formula & symmetry & system & functional & remark & result & expt. \\
\hline
Mn2Co4GaPb & R-3m, No. 166 & - & DFT-PBEsol & - & density of states within about 0.2 eV of the Fermi level 0.467 states/eV per atom; spin polarisation near the Fermi level 67.68 %; largest spin moment on one atom 2.813 μB & - \\
In3GaSe3S & - & sheet, biaxially strained in plane by -2.4% & DFT (LDA) & doubtful & shortest distance from S to its first shell of neighbours 2.304 Å & - \\
MnO2 & P42nm & +1% biaxial strain in the (001) plane & DFT-PBE & - & largest spin moment on one atom 2.513 μB; energy relative to the unstrained cell 1.903 meV/atom; mean in-plane stress, positive in tension 3.569 GPa & unstrained MnO2 (rutile, P42/mnm): ordered moment 2.34 μB (for Mn, neutron scattering) \\
KLiTa2O6 & R3, No. 146 & (0001) in-plane biaxial strain of +2.4%, no out-of-plane cell relaxation & rev-vdW-DF2 & - & hole mass (harmonic mean over directions) 1.617 m_e & - \\
WMoS4 & P-6m2, No. 187 & +1.5% (0001) biaxial strain & GFN1-xTB (tight binding) & - & energy relative to the unstrained cell 5.036 meV/atom; mean in-plane stress, positive in tension 3.037 GPa & - \\
Sb2Se2Te & R-3m, No. 166 & -2% (0001) biaxial strain & PBE+D3(BJ) & - & volume 27.3 Å³/atom & unstrained Sb2Se2Te (R3m): volume 28.79 Å³/atom (diffraction) \\
GaAl3N4 & P-43m, No. 215 & P = 8 GPa & DFT-HSE06 & - & theoretical smallest direct gap 4.688 eV & Al0.75Ga0.25N (alloy, wurtzite, P63mc): band gap 5.25 eV (film, 300 K, deep-UV photoluminescence) \\
In2Ga2SbAs3 & Pm & - & PET-OMat-S (machine-learned potential) & - & energy of formation -0.22 eV/atom & - \\